monoclinic HfBrCl (No. 11) by HSE => computed direct band gap 1.11 eV
chalcopyrite NaPN$_{2}$ by HSE => computed direct band gap 6.31 eV, calculated density 3.17 g/cc
Hg5O4I2 (P-1) by r2SCAN+D4 => computed direct band gap 1.51 eV
trigonal LiLaO$_{2}$ (No. 156) by HSE => computed direct band gap 5.72 eV
rock salt gallium nitride by HSE => computed direct band gap 4.24 eV [experiment: GaN (wurtzite, P63mc): band gap = 3.4 eV (at Γ)]
Pb2ZnF6 (Fm-3m) by HSE => computed direct band gap 4.96 eV
rhombohedral Tl$_{2}$Pt$_{3}$S$_{4}$ (No. 166) by HSE => computed direct band gap 1.85 eV
1T-Li$_{2}$MnO$_{2}$ by r²SCAN => computed direct band gap 2.98 eV
cubic potassium fluoride (No. 216) by HSE => computed direct band gap 7.25 eV [experiment: KF (rock salt, Fm-3m): band gap = 10.8 eV (mostly low-temperature values)]
trigonal bismuth telluroiodide (No. 156) by HSE => computed direct band gap 1.76 eV, computed band-gap energy (incl. SOC) 0.48 eV [experiment: optical gap = 0.39 eV (295 K, absorption); BiTeI (P-3m1): band gap = 0.38 eV]
tetragonal zinc tetracyanoplatinate (No. 132) by HSE => computed direct band gap 5.58 eV
Sb6O13 (Imm2) by r2SCANh => computed direct band gap 3.74 eV, computed band-gap energy (incl. SOC) 3.31 eV, calculated density 5.75 g/cc, signed distance to the hull of all other phases (positive above) 58 meV per atom
tetragonal TlAgS (No. 129) by HSE => computed direct band gap 1.50 eV
K3AlP2 (Ibam) by HSE => computed direct band gap 1.60 eV
Ca5V4O9 (I4/mmm) by r²SCAN => computed direct band gap 1.78 eV
Li5Cr3O8 (C2) by r²SCAN => computed direct band gap 0.14 eV
orthorhombic KNaO (No. 70) by GGA-PBE => computed direct band gap 1.66 eV
rhombohedral CsK$_{2}$Au$_{3}$Bi$_{2}$ (No. 166) by HSE => computed direct band gap 1.39 eV
monoclinic Li$_{4}$Sr$_{3}$Si$_{2}$N$_{6}$ (No. 12) by r²SCAN => computed direct band gap 2.56 eV
zinc telluride by GGA-PBE => computed direct band gap 1.07 eV [experiment: band gap = 2.26 eV]
GdScWO6 (Pna21) by PBE0 => computed direct band gap 5.74 eV, calculated density 7.22 g/cc
tetragonal Na$_{2}$CuF$_{4}$ (No. 139) by HSE => computed direct band gap 2.11 eV
TlHgF3 (Cmcm) by HSE => computed direct band gap 3.32 eV, calculated density 8.24 g/cc, signed distance to the hull of all other phases (positive above) 35 meV per atom
CuCl (Pa-3) by HSE => computed direct band gap 2.23 eV [experiment: CuCl (F-43m): band gap = 3.31 eV]